Simulation summary

## monoclinic Co₄CuGa₁₁ [P2/m]
DFT-r2SCAN results
free-carrier plasma frequency: 2.07 eV
rms band velocity at the Fermi level: 2.74 ×10⁵ m/s
bulk resistivity × electron mean free path: 47.3 ×10⁻¹⁶ Ω m²
lowest plasma frequency ω_p: 1.62 eV
Drude plasma energy (maximum over directions): 2.54 eV
figure of merit ρλ along the optimal transport axis: 32.1 ×10⁻¹⁶ Ω m²

## orthorhombic AlCuRuSc [Pmmm]
DFT-r2SCAN results
free-carrier plasma frequency: 5.62 eV
rms band velocity at the Fermi level: 6.21 ×10⁵ m/s
bulk resistivity × electron mean free path: 10.3 ×10⁻¹⁶ Ω m²
lowest plasma frequency ω_p: 4.68 eV
Drude plasma energy (maximum over directions): 6.41 eV
figure of merit ρλ along the optimal transport axis: 8.42 ×10⁻¹⁶ Ω m²

## monoclinic Co₂Y₃Zn₄ [C2/m]
DFT-r2SCAN results
free-carrier plasma frequency: 2.78 eV
rms band velocity at the Fermi level: 3.52 ×10⁵ m/s
bulk resistivity × electron mean free path: 24.2 ×10⁻¹⁶ Ω m²
lowest plasma frequency ω_p: 1.83 eV
Drude plasma energy (maximum over directions): 3.86 eV
figure of merit ρλ along the optimal transport axis: 14.1 ×10⁻¹⁶ Ω m²

## Ti11Sb5 [I422]
DFT-r2SCAN results
free-carrier plasma frequency: 2.12 eV
rms band velocity at the Fermi level: 1.89 ×10⁵ m/s
bulk resistivity × electron mean free path: 22.0 ×10⁻¹⁶ Ω m²
lowest plasma frequency ω_p: 1.52 eV
Drude plasma energy (maximum over directions): 2.97 eV
figure of merit ρλ along the optimal transport axis: 12.2 ×10⁻¹⁶ Ω m²

## orthorhombic Co₃TiZn₂ [Cmmm]
DFT-r2SCAN results
free-carrier plasma frequency: 2.21 eV
rms band velocity at the Fermi level: 2.99 ×10⁵ m/s
bulk resistivity × electron mean free path: 32.8 ×10⁻¹⁶ Ω m²
lowest plasma frequency ω_p: 1.31 eV
Drude plasma energy (maximum over directions): 2.77 eV
figure of merit ρλ along the optimal transport axis: 22.2 ×10⁻¹⁶ Ω m²

## Mg5In3 [Cmmm]
DFT-r2SCAN results
free-carrier plasma frequency: 7.42 eV
rms band velocity at the Fermi level: 11.2 ×10⁵ m/s
bulk resistivity × electron mean free path: 10.5 ×10⁻¹⁶ Ω m²
lowest plasma frequency ω_p: 7.18 eV
Drude plasma energy (maximum over directions): 7.54 eV
figure of merit ρλ along the optimal transport axis: 10.1 ×10⁻¹⁶ Ω m²

## cubic CPbSc₃ [Pm3̄m]
DFT-r2SCAN results
free-carrier plasma frequency: 2.93 eV
rms band velocity at the Fermi level: 3.48 ×10⁵ m/s
bulk resistivity × electron mean free path: 20.1 ×10⁻¹⁶ Ω m²

## tetragonal F₂HgIn₂ [I4/mmm]
DFT-r2SCAN results
free-carrier plasma frequency: 2.22 eV
rms band velocity at the Fermi level: 7.36 ×10⁵ m/s
bulk resistivity × electron mean free path: 75.5 ×10⁻¹⁶ Ω m²
lowest plasma frequency ω_p: 1.68 eV
Drude plasma energy (maximum over directions): 2.45 eV
figure of merit ρλ along the optimal transport axis: 64.6 ×10⁻¹⁶ Ω m²

## rhombohedral AuCuPt₂ [R3̄m]
DFT-r2SCAN results
free-carrier plasma frequency: 6.96 eV
rms band velocity at the Fermi level: 8.04 ×10⁵ m/s
bulk resistivity × electron mean free path: 8.31 ×10⁻¹⁶ Ω m²
lowest plasma frequency ω_p: 5.60 eV
Drude plasma energy (maximum over directions): 7.55 eV
figure of merit ρλ along the optimal transport axis: 7.01 ×10⁻¹⁶ Ω m²

## orthorhombic Ag₄Ga₄Zn₃ [Pmmm]
DFT-r2SCAN results
free-carrier plasma frequency: 6.99 eV
rms band velocity at the Fermi level: 10.5 ×10⁵ m/s
bulk resistivity × electron mean free path: 11.4 ×10⁻¹⁶ Ω m²
lowest plasma frequency ω_p: 5.81 eV
Drude plasma energy (maximum over directions): 7.64 eV
figure of merit ρλ along the optimal transport axis: 9.49 ×10⁻¹⁶ Ω m²

## Mg2Ni3Ge [P63/mmc]
DFT-r2SCAN results
free-carrier plasma frequency: 3.47 eV
rms band velocity at the Fermi level: 4.05 ×10⁵ m/s
bulk resistivity × electron mean free path: 18.2 ×10⁻¹⁶ Ω m²
lowest plasma frequency ω_p: 2.87 eV
Drude plasma energy (maximum over directions): 4.44 eV
figure of merit ρλ along the optimal transport axis: 11.5 ×10⁻¹⁶ Ω m²

## Ca6CuAu3 [P21/m]
DFT-r2SCAN results
free-carrier plasma frequency: 2.56 eV
rms band velocity at the Fermi level: 3.21 ×10⁵ m/s
bulk resistivity × electron mean free path: 26.2 ×10⁻¹⁶ Ω m²
lowest plasma frequency ω_p: 2.34 eV
Drude plasma energy (maximum over directions): 2.86 eV
figure of merit ρλ along the optimal transport axis: 20.7 ×10⁻¹⁶ Ω m²

## tetragonal CaInRh₂ [P4/mmm]
DFT-r2SCAN results
free-carrier plasma frequency: 4.82 eV
rms band velocity at the Fermi level: 6.25 ×10⁵ m/s
bulk resistivity × electron mean free path: 14.3 ×10⁻¹⁶ Ω m²
lowest plasma frequency ω_p: 4.54 eV
Drude plasma energy (maximum over directions): 4.95 eV
figure of merit ρλ along the optimal transport axis: 13.9 ×10⁻¹⁶ Ω m²

## monoclinic Ag₃LaSn₂ [C2/m]
DFT-r2SCAN results
free-carrier plasma frequency: 3.60 eV
rms band velocity at the Fermi level: 6.38 ×10⁵ m/s
bulk resistivity × electron mean free path: 25.4 ×10⁻¹⁶ Ω m²
lowest plasma frequency ω_p: 2.65 eV
Drude plasma energy (maximum over directions): 4.25 eV
figure of merit ρλ along the optimal transport axis: 18.5 ×10⁻¹⁶ Ω m²

## rhombohedral Ir₃MgSc₄ [R3̄m]
DFT-r2SCAN results
free-carrier plasma frequency: 3.63 eV
rms band velocity at the Fermi level: 5.31 ×10⁵ m/s
bulk resistivity × electron mean free path: 20.4 ×10⁻¹⁶ Ω m²
lowest plasma frequency ω_p: 3.41 eV
Drude plasma energy (maximum over directions): 3.73 eV
figure of merit ρλ along the optimal transport axis: 19.7 ×10⁻¹⁶ Ω m²

## orthorhombic HfSbZr [Pnma]
DFT-r2SCAN results
free-carrier plasma frequency: 2.85 eV
rms band velocity at the Fermi level: 3.01 ×10⁵ m/s
bulk resistivity × electron mean free path: 19.7 ×10⁻¹⁶ Ω m²
lowest plasma frequency ω_p: 2.57 eV
Drude plasma energy (maximum over directions): 3.25 eV
figure of merit ρλ along the optimal transport axis: 15.4 ×10⁻¹⁶ Ω m²

## tetragonal Al₂CaRh₂ [P4/nmm]
DFT-r2SCAN results
free-carrier plasma frequency: 3.78 eV
rms band velocity at the Fermi level: 5.31 ×10⁵ m/s
bulk resistivity × electron mean free path: 19.1 ×10⁻¹⁶ Ω m²
lowest plasma frequency ω_p: 2.58 eV
Drude plasma energy (maximum over directions): 4.25 eV
figure of merit ρλ along the optimal transport axis: 15.3 ×10⁻¹⁶ Ω m²

## tetragonal Rh₅Si₂SnY₂ [P4/mbm]
DFT-r2SCAN results
free-carrier plasma frequency: 3.69 eV
rms band velocity at the Fermi level: 4.47 ×10⁵ m/s
bulk resistivity × electron mean free path: 17.6 ×10⁻¹⁶ Ω m²
lowest plasma frequency ω_p: 2.50 eV
Drude plasma energy (maximum over directions): 5.34 eV
figure of merit ρλ along the optimal transport axis: 9.43 ×10⁻¹⁶ Ω m²

## tetragonal CrIr₂Ti₃ [P4/mmm]
DFT-r2SCAN results
free-carrier plasma frequency: 3.37 eV
rms band velocity at the Fermi level: 3.41 ×10⁵ m/s
bulk resistivity × electron mean free path: 15.8 ×10⁻¹⁶ Ω m²
lowest plasma frequency ω_p: 2.39 eV
Drude plasma energy (maximum over directions): 3.77 eV
figure of merit ρλ along the optimal transport axis: 12.4 ×10⁻¹⁶ Ω m²

## cubic AmEuO₆TiZr [F4̄3m]
r²SCAN+U results
free-carrier plasma frequency: 0.52 eV
rms band velocity at the Fermi level: 1.26 ×10⁵ m/s
bulk resistivity × electron mean free path: 306 ×10⁻¹⁶ Ω m²
spin polarisation of the current: 100 %

## Ag7BiSe6 [R3]
DFT-r2SCAN results
free-carrier plasma frequency: 1.58 eV
rms band velocity at the Fermi level: 1.86 ×10⁵ m/s
bulk resistivity × electron mean free path: 39.4 ×10⁻¹⁶ Ω m²
lowest plasma frequency ω_p: 1.27 eV
Drude plasma energy (maximum over directions): 1.72 eV
figure of merit ρλ along the optimal transport axis: 34.5 ×10⁻¹⁶ Ω m²

## monoclinic As₄Hf₂Ni₂Pd₂Ti [Pm]
DFT-r2SCAN results
free-carrier plasma frequency: 0.81 eV
rms band velocity at the Fermi level: 2.11 ×10⁵ m/s
bulk resistivity × electron mean free path: 168 ×10⁻¹⁶ Ω m²
lowest plasma frequency ω_p: 0.55 eV
Drude plasma energy (maximum over directions): 1.04 eV
figure of merit ρλ along the optimal transport axis: 99.4 ×10⁻¹⁶ Ω m²

## cubic B₁₂EuNa [Fm3̄m]
DFT-r2SCAN results
free-carrier plasma frequency: 1.14 eV
rms band velocity at the Fermi level: 2.11 ×10⁵ m/s
bulk resistivity × electron mean free path: 109 ×10⁻¹⁶ Ω m²

## orthorhombic In₂Y₂Zn [Amm2]
DFT-r2SCAN results
free-carrier plasma frequency: 4.09 eV
rms band velocity at the Fermi level: 5.04 ×10⁵ m/s
bulk resistivity × electron mean free path: 16.2 ×10⁻¹⁶ Ω m²
lowest plasma frequency ω_p: 3.38 eV
Drude plasma energy (maximum over directions): 4.96 eV
figure of merit ρλ along the optimal transport axis: 12.2 ×10⁻¹⁶ Ω m²

## Ca2N [R-3m]
r²SCAN+rVV10 results
free-carrier plasma frequency: 2.82 eV
rms band velocity at the Fermi level: 5.20 ×10⁵ m/s
bulk resistivity × electron mean free path: 32.2 ×10⁻¹⁶ Ω m²
lowest plasma frequency ω_p: 0.90 eV
Drude plasma energy (maximum over directions): 3.39 eV
figure of merit ρλ along the optimal transport axis: 22.2 ×10⁻¹⁶ Ω m²
observed: plasma energy 2.78 eV (Drude-Lorentz fit to reflectivity)

## orthorhombic NiPt₂Ru [Pmmm]
DFT-r2SCAN results
free-carrier plasma frequency: 3.53 eV
rms band velocity at the Fermi level: 2.47 ×10⁵ m/s
bulk resistivity × electron mean free path: 11.3 ×10⁻¹⁶ Ω m²
lowest plasma frequency ω_p: 2.82 eV
Drude plasma energy (maximum over directions): 4.11 eV
figure of merit ρλ along the optimal transport axis: 9.41 ×10⁻¹⁶ Ω m²

## BaMg2Ga2 [I4/mmm]
DFT-r2SCAN results
free-carrier plasma frequency: 4.67 eV
rms band velocity at the Fermi level: 7.06 ×10⁵ m/s
bulk resistivity × electron mean free path: 16.6 ×10⁻¹⁶ Ω m²
lowest plasma frequency ω_p: 4.17 eV
Drude plasma energy (maximum over directions): 5.53 eV
figure of merit ρλ along the optimal transport axis: 13.2 ×10⁻¹⁶ Ω m²

## orthorhombic Au₃Ba₂P [Pmm2]
DFT-r2SCAN results
free-carrier plasma frequency: 3.43 eV
rms band velocity at the Fermi level: 5.80 ×10⁵ m/s
bulk resistivity × electron mean free path: 26.6 ×10⁻¹⁶ Ω m²
lowest plasma frequency ω_p: 2.19 eV
Drude plasma energy (maximum over directions): 4.39 eV
figure of merit ρλ along the optimal transport axis: 19.4 ×10⁻¹⁶ Ω m²

## VCu2Au3 [P4/mmm]
DFT-r2SCAN results
free-carrier plasma frequency: 4.92 eV
rms band velocity at the Fermi level: 6.03 ×10⁵ m/s
bulk resistivity × electron mean free path: 13.2 ×10⁻¹⁶ Ω m²
lowest plasma frequency ω_p: 3.53 eV
Drude plasma energy (maximum over directions): 5.48 eV
figure of merit ρλ along the optimal transport axis: 11.0 ×10⁻¹⁶ Ω m²

## Ta2V4W5 [P-1]
DFT-r2SCAN results
free-carrier plasma frequency: 5.37 eV
rms band velocity at the Fermi level: 4.34 ×10⁵ m/s
bulk resistivity × electron mean free path: 8.44 ×10⁻¹⁶ Ω m²
lowest plasma frequency ω_p: 5.06 eV
Drude plasma energy (maximum over directions): 5.61 eV
figure of merit ρλ along the optimal transport axis: 7.48 ×10⁻¹⁶ Ω m²

## EuNi2Si2N [I4/mmm]
DFT-r2SCAN results
free-carrier plasma frequency: 3.39 eV
rms band velocity at the Fermi level: 4.13 ×10⁵ m/s
bulk resistivity × electron mean free path: 18.4 ×10⁻¹⁶ Ω m²
lowest plasma frequency ω_p: 2.38 eV
Drude plasma energy (maximum over directions): 3.80 eV
figure of merit ρλ along the optimal transport axis: 15.1 ×10⁻¹⁶ Ω m²

## rhombohedral Bi₂Pd₂Pt [R3̄m]
DFT-r2SCAN results
free-carrier plasma frequency: 6.10 eV
rms band velocity at the Fermi level: 8.47 ×10⁵ m/s
bulk resistivity × electron mean free path: 11.5 ×10⁻¹⁶ Ω m²
lowest plasma frequency ω_p: 5.45 eV
Drude plasma energy (maximum over directions): 6.41 eV
figure of merit ρλ along the optimal transport axis: 10.4 ×10⁻¹⁶ Ω m²